Simulation summary

* NbZrN2 in P-6m2, hexagonal: PET-OMAD-S (machine-learned potential) volume 11.0 Å³ per atom
* Nb3HfSi4 in Pmmn, orthorhombic: PET-OMAD-S (machine-learned potential) (remark: without LO-TO splitting) highest zone-center phonon 390 cm⁻¹
* EuGe2-type calcium disilicide, (11-20) biaxial strain, ε = -0.75%: PBEsol lattice constant a 3.852 Å, lattice constant c 4.796 Å, density 2.578 g/cm³, mean distance to the nearest neighbour 2.573 Å, shortest distance from Si to its first shell of neighbours 2.372 Å, longest distance from Si to its first shell of neighbours 2.383 Å; vs expt.: unstrained CaSi2 (P-3m1): a = 3.85, c = 5.2 Å (diffraction); unstrained CaSi2 (R-3m): density = 2.5 g/cm³ (298 K)
* Co8NbTa2Ti in R3m, rhombohedral: PBEsol magnetic moment 0.11 μB per atom
* YScN2 in P4/mmm: PBE shear modulus (Hill average) 132.7 GPa, Young's modulus (Hill average) 317.2 GPa, elastic constant C11 351.4 GPa, elastic constant C12 78.14 GPa, elastic constant C13 89.55 GPa, elastic constant C33 346.4 GPa
* BiGaInI in P63mc, hexagonal: r²SCAN+D3(BJ) (remark: doubtful) density of states within about 0.2 eV of the Fermi level 0.053 states/eV per atom
* ordered MoSe1.5Te0.5 in P3m1, trigonal: HSE06 theoretical band gap 1.02 eV; vs expt.: MoSe1.5Te0.5 (alloy, P63/mmc): optical gap = 1.42 eV (1 layer, photoluminescence peak)
* Ni2GeSi in Pmc21: PBEsol density of states at the Fermi level 0.282 states/eV per atom
* lanthanum scandium oxide in P3m1, trigonal: PBEsol electron effective mass 1.01 electron masses
* ordered W0.25Mo0.75 in Cmmm, orthorhombic, -1.5% [010] uniaxial strain: EAM (force field) (remark: without LO-TO splitting) highest zone-center phonon 277 cm⁻¹
* ordered In0.4Ga0.6P0.2Sb0.8 in R3m, rhombohedral, (10-10) biaxial strain, ε = -1%: PBE lattice constant a 4.436 Å, lattice constant c 53.81 Å, density 5.244 g/cm³, mean distance to the nearest neighbour 2.630 Å, shortest distance from P to its first shell of neighbours 2.379 Å, longest distance from P to its first shell of neighbours 2.646 Å
* Pb2OF5 in C2/m: SevenNet-l3i5 (machine-learned potential) lowest optical phonon at the zone centre (negative if imaginary) 38.01 cm⁻¹